Simulation summary

- Sc2GaAlO6 (space group P-6m2): DFT (PBE) mean atomic volume 11.1 Å³ per atom
- Hf3Ru3BiAs2 (space group P3): DFT (PBEsol) mean atomic volume 17.0 Å³ per atom
- Hf3TaTi4Si8 (space group Pm): PET-OMat-S (machine-learned potential) mean atomic volume 15.8 Å³ per atom
- Li6NbAsO8 (space group P2), [010] axis strained uniaxially by +2%: vdW-DF-C09 mean atomic volume 9.2 Å³ per atom
- AlTiGeN (space group P-6m2), (0001) biaxial strain, ε = -1%: rev-vdW-DF2 mean atomic volume 16.2 Å³ per atom
- MgAgAuSn (space group F-43m): DFT (PBEsol) mean atomic volume 19.0 Å³ per atom
- 6H-GeC (space group P63mc), initially P63mc, polymorph 1: DFT (PBEsol) mean atomic volume 11.9 Å³ per atom
- Nb2Cd3Sb4 (space group P-43m): r2SCAN meta-GGA mean atomic volume 29.2 Å³ per atom
- Pb3Sn2S4Se (space group Cm): DFT (PBE) mean atomic volume 26.9 Å³ per atom
- ordered Mg0.5Zn0.5O (space group Cm), Cm configuration, 44% heteroatomic pairs: SevenNet-0 (machine-learned potential) mean atomic volume 12.3 Å³ per atom
- Th3Al2 (space group P4/mbm): PET-MAD-S 1.6 (machine-learned potential) mean atomic volume 27.7 Å³ per atom
- ordered Si0.5Ge0.5 (space group I212121): DFT-LDA mean atomic volume 20.6 Å³ per atom
- CrNiAl (space group Amm2): DFT (PBE) mean atomic volume 13.2 Å³ per atom
- TbFe6Ga6 (space group Immm): DFT (PBE) mean atomic volume 14.3 Å³ per atom
- CdZn6O7 (space group Imm2), (010) biaxial strain, ε = +2.4%: MACE-MPA-0 (machine-learned potential) mean atomic volume 13.3 Å³ per atom
- β-Si3N4 (space group P63/m), [1-100] axis strained uniaxially by -2.4%: GFN1-xTB (tight binding) mean atomic volume 11.2 Å³ per atom; vs experimental value: unstrained Si3N4 (P63/m): volume = 10.39 Å³/atom (200 K, diffraction)